Calculated properties

At the r2SCAN level, Fe3CoMn3 (Cm) (ε_biax = -0.5% in the (100) plane) (remark: doubtful) shows a cell volume per atom of 10.1 Å³ per atom.
At the PET-OMat-S (machine-learned potential) level, AgCuAu2Sn2 (Immm) (under uniaxial strain of +0.75% in the [001] direction) shows an E_strain of 0.217 meV per atom and a stress along the uniaxial loading direction (positive for tension) of 0.460 GPa.
At the LDA level, InScZnO4 (R3m) shows a m_h* (harmonic average over directions) of 1.985 m_e, a G_H of 56.09 GPa, an E_Hill of 151.6 GPa, an elastic tensor component C11 of 267.4 GPa and an elastic tensor component C12 of 168.8 GPa.
According to PBE+rVV10L, h-BN (P63/mmc) (-4.5% biaxial strain in the (0001) plane, other dimensions held) has a CBM effective mass of 0.62 m_e.
According to WC, wurtzite CdTe (P6_3mc) (relaxed from Cmc2_1) has a cell volume per atom of 33.9 Å³ per atom. In the lab, CdTe (F-43m) shows a volume of 34.01 Å³/atom (diffraction).
According to PET-OMAD-S+D3(BJ) (machine-learned potential), a free-standing 2D crystal of Sb2Te3 (remark: without LO-TO splitting) has a highest Γ-point phonon frequency of 184 cm-1.
At the LDA level, IrCu (P4/mmm) shows a lowest zone-centre optic mode frequency (negative when imaginary) of 186.1 cm-1.
According to PW91, TaNbC (P3m1) (remark: doubtful) has an average electron speed at the Fermi level of 3.092 10⁵ m/s.
According to PBEsol, Cd2Zn2S3Se (P3m1) has a CBM effective mass of 0.12 m_e.
According to PBE, Pb2ZnS2Te (I4mm) (under an applied pressure of 4.5 GPa) has a unit cell dimension a of 3.952 Å, a c-axis lattice parameter of 20.30 Å, a crystallographic density D_x of 7.035 g cm⁻³, an average nearest-neighbour interatomic distance of 2.677 Å, a minimum first-shell distance around S of 2.290 Å and a longest S bond length in the first coordination shell of 2.934 Å.
At the PBE level, TiNiIn (Amm2) (remark: doubtful: it includes the strain energy of another functional's geometry) shows a formation energy of -0.06 eV per atom.
At the RPBE level, Ni4GeS8 (F-43m) (remark: doubtful: it includes the strain energy of another functional's geometry) shows a formation energy of -0.15 eV per atom.